Ra₂BaIrO₆ (space group P-1) by r2SCAN → density 8.57 g/cm³, energy above competing phases -44 meV/atom, cohesive energy 5.09 eV/atom
Na4WSe4S (space group P3) by r2SCAN → volume 26.6 Å³ per atom
ZrFe₅Ge (space group P4/nmm) by r2SCAN → density 7.56 g/cm³, energy above competing phases 37 meV/atom, cohesive energy 4.93 eV/atom, states at Fermi level 0.61 per eV per atom
TiTcO₄ (space group I4₁md) by HSE06 → calculated band gap 1.74 eV
As2TeSe2 (space group R3m) by r²SCAN+D4 → bulk modulus 37 GPa
Pd₅C₃Bi (space group C2) by r2SCAN → density 10.01 g/cm³, energy above competing phases 29 meV/atom, cohesive energy 5.17 eV/atom, states at Fermi level 0.40 per eV per atom
K₃CuSb₂ (space group P2₁/c) by r2SCAN → calculated band gap 0.95 eV
NiSbO(PO₄) (space group P2₁2₁2₁) by r²SCAN+U+rVV10 → largest atomic moment 1.70 μB, magnetisation 0.00 T, lead of parallel spins over the best other order -3 meV per magnetic atom
Mn2ZrGa (space group Fm-3m) by r2SCAN → bulk modulus 91 GPa
Li₅Ca₃GeN₅ (space group P1) by r2SCAN → bulk modulus 76 GPa
CoGaAl₂ (space group P6₃/mmc) by r2SCAN → net magnetic moment 0.00 μB per atom
TaRe4C5 (space group Amm2), (011) surface by r2SCAN → surface energy 3.32 J/m²
AgCoF₅ (space group C2/c) by r²SCAN+U+rVV10 → shear modulus 19 GPa, Young's modulus 50 GPa
La₂SiO₄ (space group P1) by r2SCAN → formation energy -3.33 eV per atom
HBO₂ (space group P2₁2₁2₁) by HSE06 → calculated least direct gap 8.97 eV
Mn₃Fe₄Pd (space group P4mm), (100) surface by r2SCAN → surface energy 1.90 J/m²
LiMn₄Pt₃ (space group Pmmm) by r2SCAN → bulk modulus 135 GPa
Ba₂GaO₃ (space group P2₁) by r2SCAN → density 5.61 g/cm³, energy above competing phases 31 meV/atom, cohesive energy 5.09 eV/atom
CsFeSe2 (space group C2/c) by r2SCAN → density 4.51 g/cm³, energy above competing phases 65 meV/atom, cohesive energy 3.52 eV/atom
AsF₅ (space group R32) by r²SCAN+rVV10 → volume 14.8 Å³ per atom [experiment: AsF5 (P63/mmc): volume 15.42 Å³/atom (diffraction)]
NaScGeS₄ (space group Pnma) by HSE06 → calculated band gap 2.52 eV
In₂MoO₃ (space group P3) by PET-MAD, harmonic, on a structure that the potential relaxed and DFT didn't → lowest optical phonon at Γ (negative if imaginary) by a learned potential -16 cm⁻¹, highest phonon at Γ without the LO shift by a learned potential 784 cm⁻¹, lowest phonon among the waves that double the cell (negative if imaginary) by a learned potential -16 cm⁻¹, most imaginary phonon (negative, or 0 if there is none) by a learned potential -16 cm⁻¹, top of the phonon spectrum by a learned potential 784 cm⁻¹
BaFe₂S₄ (space group Fddd) by r2SCAN → density 3.59 g/cm³, energy above competing phases 6 meV/atom, cohesive energy 4.48 eV/atom
CdPo (space group P6₃mc) by PBEsol → bulk modulus 36 GPa